Computed values

| compound | space group | system | functional | remark | calculated band gap [eV] | measured |
|---|---|---|---|---|---|---|
| Sc2AsTe | P63/mmc | -3% biaxial strain in the (0001) plane | LDA | - | 0.00 | - |
| GaNbO4 | I-4 | on the lattice of GaVO4 | HSE06 | - | 6.43 | - |
| Al1 Hf2 Si2 | Immm, No. 71 | -0.8% (010) biaxial strain | HSE03 | - | 0.00 | - |
| cubic BaSnO3 | Pm-3m | - | evGW0@r2SCAN | - | 3.02 | band gap 2.99 eV (cubic perovskite, single crystal, 300 K, optical absorption) |
| As2 Ba1 Li1 Sc1 | I-4m2, No. 119 | in the LiBaScP2 lattice | HSE06 | - | 1.11 | - |
| YInO3 | Pnma | at 6 GPa | r2SCAN | - | 3.66 | YInO3 (P63cm) at ambient pressure: band gap 3.8 eV (powder, diffuse reflectance edge) |
| As1 Bi1 O1 Sr4 | I4mm, No. 107 | in the Sr4PBiO lattice | r2SCAN | - | 1.45 | - |
| reidite (ZrSiO4) | I41/a, No. 88 | - | TASK | - | 5.50 | ZrSiO4 (phase not stated): band gap 6.5 eV |
| Ba1 Bi2 O4 | C2/m, No. 12 | pressurized to 6 GPa | B1WC | - | 3.51 | - |
| Ba1 Cd3 O4 | Cmmm, No. 65 | - | PBEsol+SOC | - | 0.00 | - |
| AlAsO4 | Fd-3m | - | PBEsol | doubtful: two programs disagree under PBEsol | 2.69 | - |
| Li2NaZnF6 | I4/m | - | HSE06 | - | 0.00 | - |
| In1 Mg1 Pd1 Ru1 | F-43m, No. 216 | - | HISS+SOC | - | 0.00 | - |
| ordered Hf0.25Zr0.75 | Pmm2, No. 25 | - | r2SCAN | - | 0.00 | - |
| Cl4 Cs2 Yb1 | I4/mmm, No. 139 | - | HSE06 | - | 2.77 | - |
| Al3 In3 P1 Sb5 | P3m1, No. 156 | - | M08-HX | - | 2.42 | - |
| B1 Ga1 N1 P1 | Pmc21, No. 26 | - | r2SCAN | - | 0.77 | - |
| Al2 Rh1 Ru2 Ti1 | Cmmm, No. 65 | uniaxial [010] strain of -1.2% | PBEsol | - | 0.00 | - |
| Bi2 P6 Sn3 | R3m, No. 160 | in the Bi2Sn3As6 lattice | LDA | - | 0.00 | - |
| beta-Ga2O3 | - | uniaxial [100] strain of -2.4% | PBE0 | - | 4.88 | unstrained Ga2O3 (C2/m): band gap 4.8 eV |
| SrRhO3 | Imma | - | r2SCAN | - | 0.00 | - |
| Se8 Sn1 Ta2 W1 | P3m1, No. 156 | - | HSE06 | - | 0.00 | - |
| Cd2Ga2S5 | P-3m1 | on the lattice of Mg2Ga2S5 | HSE06+D3 | - | 1.72 | - |
| WSi2C3 | P63mc | - | r2SCAN+SOC | - | 0.00 | - |
| Ag1 Al4 | R-3m, No. 166 | in the CoAl4 lattice | HSE06 | - | 0.00 | - |
| ordered Cd0.6Hg0.4Te | R3m, No. 160 | - | OFR2 | doubtful: the gap is so narrow that the bands may be crossed or inverted | 0.04 | - |
| B1 S3 Sc1 | R-3c, No. 167 | - | B3LYP | - | 2.72 | - |
| Hf2 O6 Ti1 | C2/m, No. 12 | - | HSE06 | - | 4.65 | - |
| TiSnO4 | Pmma | 2 + 2 superlattice | HSE06 | - | 3.62 | - |
| Cd1 Se4 Sn1 Zn1 | I-4, No. 82 | -1% (001) biaxial strain | HSEsol | - | 1.69 | - |
| Ga1 Ge1 Na1 O4 | I-4, No. 82 | - | evGW0@PBEsol | - | 6.33 | - |
| In5GaAl2O12 | P1 | +3% biaxial strain in the (100) plane, other dimensions held | optB88-vdW | - | 1.46 | - |